Computed values

Task: estimate the DFT-PBEsol result for TiCu3Al (Cmcm) (remark: without LO-TO splitting).
Answer: ω<sub>max</sub>(Γ) 320 cm⁻¹

Q: What does DFT-PBEsol give for tetragonal ScHfRuIn (No. 99) (remark: without LO-TO splitting)?
A: The ω<sub>max</sub>(Γ) is 254 cm⁻¹.

Task: estimate the DFT (r2SCAN) result for orthorhombic YSc<sub>2</sub>InN<sub>4</sub> (No. 47) (remark: without LO-TO splitting).
Answer: ω<sub>max</sub>(Γ) 617 cm⁻¹

Q: What does PET-OMat-S (machine-learned potential) give for tetragonal Nb<sub>5</sub>Mn<sub>3</sub> (No. 123) (remark: without LO-TO splitting)?
A: The ω<sub>max</sub>(Γ) is 269 cm⁻¹.

Q: What does PET-MAD-S 1.6 (machine-learned potential) give for orthorhombic Ag<sub>2</sub>Ga<sub>2</sub>SeTe<sub>3</sub> (No. 42) (remark: without LO-TO splitting)?
A: The ω<sub>max</sub>(Γ) is 259 cm⁻¹.

Q: What does DFT (r2SCAN) give for tetragonal MgLi<sub>2</sub>SiS<sub>4</sub> (No. 121) (remark: without LO-TO splitting)?
A: The ω<sub>max</sub>(Γ) is 528 cm⁻¹.

Q: What does CHGNet 0.3.0 (machine-learned potential) give for MgTi2TaO6 (R3) (remark: without LO-TO splitting)?
A: The ω<sub>max</sub>(Γ) is 475 cm⁻¹.

Q: What does r2SCAN+D3(BJ) give for monoclinic C<sub>21</sub>H<sub>12</sub>OSe<sub>2</sub> (No. 13) (remark: doubtful: the cells may differ in a second way, such as a distortion that only some of them made, so their differences needn't come from the stated change; without LO-TO splitting)?
A: The ω<sub>max</sub>(Γ) is 3200 cm⁻¹.

Task: estimate the rigid-ion Morse (force field) result for O3-LiCrO<sub>2</sub> (remark: not the ground state; without LO-TO splitting).
Answer: ω<sub>max</sub>(Γ) 779 cm⁻¹
As measured, LiCrO2 (R-3m) has a highest zone-centre phonon of 589 cm⁻¹ (powder, Raman scattering at ambient conditions).

Q: What does DFT-PBEsol give for Co4Pt5Cu (P4/mmm) (remark: without LO-TO splitting)?
A: The ω<sub>max</sub>(Γ) is 268 cm⁻¹.

Task: estimate the Stillinger-Weber (force field) result for HgCdSeTe (P3m1) (remark: without LO-TO splitting).
Answer: ω<sub>max</sub>(Γ) 239 cm⁻¹

Task: estimate the DFT-PBEsol result for wurtzite CdO (No. 186) (uniaxial strain ε = +2% along [11-20]) (remark: without LO-TO splitting).
Answer: ω<sub>max</sub>(Γ) 422 cm⁻¹
When unstrained CdO (rocksalt, Fm-3m) is measured, the highest zone-centre phonon is 262 cm⁻¹ (infrared measurements).

Q: What does DFT-PBEsol give for Bi2CuK4Rb (R-3m) (remark: without LO-TO splitting)?
A: The ω<sub>max</sub>(Γ) is 221 cm⁻¹.

Q: What does rigid-ion Morse (force field) give for ScCr2AlO6 (R3) (remark: without LO-TO splitting)?
A: The ω<sub>max</sub>(Γ) is 852 cm⁻¹.

Task: estimate the PET-OMat-S (machine-learned potential) result for tetragonal V<sub>2</sub>Fe<sub>3</sub>Al (No. 123) (remark: without LO-TO splitting).
Answer: ω<sub>max</sub>(Γ) 375 cm⁻¹

Task: estimate the PET-OMAD-S (machine-learned potential) result for tetragonal MgTlAlTe<sub>4</sub> (No. 82) (remark: without LO-TO splitting).
Answer: ω<sub>max</sub>(Γ) 315 cm⁻¹